formula; space group; method; cell volume per atom [Å3/atom]; measured
BaF₅Y; C2/c; r²SCAN; 15.0; -
B₃O₆Sc; C2; r²SCAN; 11.5; -
AlAsGaP; R3m; r²SCAN; 21.6; -
Cd3Al2Se6; R3; r²SCAN; 27.7; -
NaScSe₂; R3̄m; r²SCAN; 23.0; -
Fe₂KS₃; Cmcm; r²SCAN; 23.0; volume = 22.56 Å³/atom (diffraction)
Bi₂CuFeO₆; R3; r2SCAN+U; 12.1; -
CoFe₇; Im3̄m; r²SCAN; 11.5; -
O₆RhTm₃; R3̄; r²SCAN; 13.1; -
DyNaO₆Ti₂; Pmn2₁; r2SCAN+U; 11.0; -
NbSe₂Sn; P6̄m2; r²SCAN; 23.8; -
lithium chromate(V); P2₁2₁2₁; r2SCAN+U; 10.6; -
nickel oxyhydroxide; Cm; r2SCAN+U+rVV10; 8.1; -
CuGeNO; Pmc2₁; r²SCAN; 13.2; -
Ca4AuGa3; Pmm2; PBEsol; 25.0; -
F₂O₂Sr₂; C2/m; r²SCAN; 15.7; -
Cl₈Li₅Tl; Cmmm; r²SCAN; 20.2; -
Cu₂Nb; P6/mmm; r²SCAN; 13.5; -
AlMnNi₆; Fm3̄m; r²SCAN; 11.1; -
C₂ScTa; R3̄m; r²SCAN; 11.7; -
Zr2TiC3; P-3m1; r²SCAN; 12.1; -
LiNiO₄Sn; Imma; r2SCAN+U; 11.0; -
Pt2CuSn; I4/mmm; r²SCAN; 15.5; -
Zn2In2O5; R3m; r²SCAN; 12.9; -